## MnAu3Zn4 (I4/mmm)
r2SCAN meta-GGA results
log moment slope with log volume: 0.35
hydrostatic bulk modulus: 119 GPa

## K2PdCl4 (P4/mmm)
r²SCAN+rVV10 results
volume: 28.1 Å³ per atom
measured: volume 28.77 Å³/atom (diffraction)

## C13H14O5 (P21)
r²SCAN+rVV10 results
volume: 9.4 Å³ per atom

## Ba3SiS5 (I4/mcm)
r²SCAN+rVV10 results
shear modulus: 27.3 GPa
Young's modulus: 68.3 GPa
Poisson ratio: 0.25
density: 4.17 g/cm³
hydrostatic bulk modulus: 45.6 GPa
universal anisotropy index: 0.56
measured: Ba3SiS5 (Pnma): density 4.04 g/cm³ (X-ray diffraction)

## K2TiOSe2 (C2/m)
r²SCAN+rVV10 results
distance to the next valence band: 0.03 eV

## Eu3GdO4Cl4 (Pmm2)
r2SCAN meta-GGA results
nearest neighbours (Gd–O): 2.28 Å
nearest neighbours (Eu–O): 2.30 Å
nearest neighbours (Gd–Cl): 3.08 Å
nearest neighbours (Eu–Cl): 3.09 Å

## SrGaH5 (Pnma)
r2SCAN meta-GGA results
mean Bader basin volume (Sr): 19.1 Å³
mean Bader basin volume (Ga): 14.7 Å³
mean Bader basin volume (H): 10.9 Å³

## CaMgZnIn (F-43m)
r2SCAN meta-GGA results
states at the Fermi level: 0.26 per eV per atom

## VFeB4 (P6/mmm)
r2SCAN meta-GGA results
log moment slope with log volume: 3.09
hydrostatic bulk modulus: 207 GPa

## Ca5As2OS (Cmc21)
r2SCAN meta-GGA results
electrons per atom (filled shells, As 4s): 1.8
band centre from the valence band top (filled shells, As 4s): -9.49 eV
electrons per atom (filled shells, As 4p): 5.0
band centre from the valence band top (filled shells, As 4p): -1.34 eV
electrons per atom (filled shells, O 2p): 5.4
band centre from the valence band top (filled shells, O 2p): -3.50 eV

## CuCoMnTe3 (P21/m)
r²SCAN+rVV10 results
states at Fermi level with spin-orbit coupling: 0.32 per eV per atom

## CuSbS3 (R-3)
r²SCAN+rVV10 shifted to the HSE06 gap results
refractive index at long wavelengths: 3.26
electronic permittivity: 10.6
refractive index at 589 nm: 3.88
birefringence at long wavelengths: 0.582
birefringence at 589 nm: 0.616
onset of direct absorption at 1 per μm: 0.99 eV

## SrMgSe2 (R-3m)
r²SCAN+rVV10 results
formation energy: -1.87 eV per atom

## Cs2Ce(BO3)2 (R-3m)
r²SCAN shifted to the HSE06 gap results
onset of direct absorption at 1 per μm: 3.28 eV
calculated onset above band gap: 0.20 eV
onset of direct absorption at 10 per μm: 3.81 eV
direct absorption at 589 nm: 0.00 per μm
efficiency of an ideal solar cell 0.5 μm thick by direct absorption: 2.2 %

## LuGeO3Cl (C2/m)
r2SCAN meta-GGA results
energy above hull: 32 meV/atom
cohesive energy: 5.58 eV/atom
density: 6.59 g/cm³

## C14H11DyN2O11 (P-1)
r²SCAN+rVV10 results
formation energy: -0.82 eV per atom

## Li2ScIrO6 (P21/c)
r2SCAN meta-GGA results
electrons per atom (filled shells, Sc 3d): 1.2
band centre from the Fermi level (filled shells, Sc 3d): -3.34 eV
electrons per atom (filled shells, Ir 5d): 5.8
band centre from the Fermi level (filled shells, Ir 5d): -5.75 eV
electrons per atom (filled shells, O 2p): 4.9
band centre from the Fermi level (filled shells, O 2p): -2.99 eV

## RaAg6F12 (R-3m)
r2SCAN meta-GGA results
hole mass (in the ab plane): 0.80 m_e
hole mass (along c): 34 m_e

## Ba4RhAuCl2 (P2/m)
r²SCAN+rVV10 results
volume: 34.0 Å³ per atom

## Y2Ag3SbSe6 (C2/m)
r2SCAN meta-GGA results
volume: 24.0 Å³ per atom

## Rb3NaPb2F9 (P-3m1)
r2SCAN meta-GGA results
colour CIELAB (L*): 26
colour CIELAB (a*): 14
colour CIELAB (b*): 1
colour CIELAB (C*): 15

## Sr2Zn4AlSn3 (P-4m2)
r2SCAN meta-GGA results
density: 5.87 g/cm³

## Ag7NiF12 (R-3)
r²SCAN+U results
electrons per atom (filled shells, Ag 4d): 9.6
band centre from the Fermi level (filled shells, Ag 4d): -2.17 eV
electrons per atom (filled shells, Ni 3d): 8.1
band centre from the Fermi level (filled shells, Ni 3d): -2.83 eV
electrons per atom (filled shells, F 2p): 5.7
band centre from the Fermi level (filled shells, F 2p): -4.13 eV

## Ta2MoS6 (C2/m)
HSE06 hybrid DFT results
calculated band gap with spin-orbit coupling: 0.00 eV